monoclinic In2SiGeO7 (Cm), uniaxial strain ∥ [001]: -1.6% by MACE-MPA-0 (machine-learned potential) -> volume 12.9 Å³ per atom
tetragonal K2CuCl4 (P4/mmm) by DFT-PBEsol (remark: not the ground state) -> volume 28.6 Å³ per atom
Mo2S3Se, sheet, +0.5% biaxial strain in its plane by DFT-PBE -> mean distance to the nearest neighbour 2.435 Å, height between the outermost atoms 3.273 Å, shortest distance from S to its first shell of neighbours 2.409 Å, longest distance from S to its first shell of neighbours 2.424 Å
orthorhombic Fe2Ir3PdNi2 (Pmm2) by PET-OMat-S (machine-learned potential) (remark: not the ground state) -> bulk modulus 171 GPa
wurtzite MgTe by DFT (LDA) -> volume 32.3 Å³ per atom; vs experiment: volume = 32.42 Å³/atom (diffraction)
rock-salt GaN (Fm-3m) by SevenNet-l3i5 (machine-learned potential) (remark: without LO-TO splitting) -> highest zone-center phonon 114 cm⁻¹; vs experiment: GaN (F-43m): highest zone-centre phonon = 552 cm⁻¹
rock-salt LaN by DFT-PBEsol -> bulk modulus 130 GPa; vs experiment: bulk modulus = 135.5 GPa (powder, high-pressure XRD)
alpha-GaPO4 (P3_121) by DFT-PBE (remark: doubtful: the differences between the cells may be largely numerical noise or rounding) -> hole mass (harmonic mean over directions) 6.589 m_e